* Ta8V (I4/mmm): r2SCAN mean atomic volume 17.6 Å³ per atom
* carbon diselenide (Pa-3, no. 205): PET-OMat-S (machine-learned potential) (remark: doubtful: it includes the strain energy of another functional's geometry) relative energy vs. the Cmce polymorph 884.4 meV/atom
* Sc2SbSe (R-3m, no. 166): r2SCAN elastic modulus C13 55.33 GPa, elastic modulus C33 123.6 GPa, elastic modulus C44 62.72 GPa, Poisson's ratio (Hill) 0.244, polycrystalline longitudinal sound velocity 5.139 km s⁻¹, polycrystalline transverse sound velocity 2.992 km s⁻¹
* CuCo2Hf4 (R-3m, no. 166): vdW-DF3-opt2 density of states within about 0.2 eV of the Fermi energy 1.017 states/eV per atom
* Ta5Mn2 (I4/mmm, no. 139): r2SCAN total magnetic moment per atom 0.76 μB/atom
* InCoTiTa (P4mm, no. 99), in the unit cell of HfTiCoIn: PBEsol total magnetic moment per atom 0.25 μB/atom
* Cu2Co2Ti3 (I4/mmm, no. 139), at a pressure of 3 GPa: EAM (force field) mean atomic volume 13.7 Å³ per atom
* PdV3 (Pm-3m, no. 221): LAK computed electronic band gap 0.00 eV; vs measured: PdV3 (A15, Pm-3n): band gap = 0 eV (a metal, no gap)
* Ga2Sr3O6 (R-3c, no. 167): r2SCAN conduction-band effective mass 0.47 m_0
* Ba3SrTa2O9 (P63/m), +1.6% biaxial strain in the (0001) plane: HSE06 unit cell dimension a 6.173 angstrom, unit cell dimension c 15.26 angstrom, theoretical density 6.629 g/cm^3, average nearest-neighbour interatomic distance 2.144 angstrom, shortest Ta nearest-neighbour distance 1.899 angstrom, first-shell Ta bond distance (max.) 2.135 angstrom; vs measured: unstrained Ba3SrTa2O9 (P63/m): a = 6.078, c = 15.336 Å (diffraction)
* PtSn3SSe7 (Cm, no. 8): HSE06 computed lowest direct band-gap energy E_dir 1.214 eV
* W2Cd3N6 (I4/mmm, no. 139): PET-MAD-S 1.6 (machine-learned potential) mean atomic volume 13.1 Å³ per atom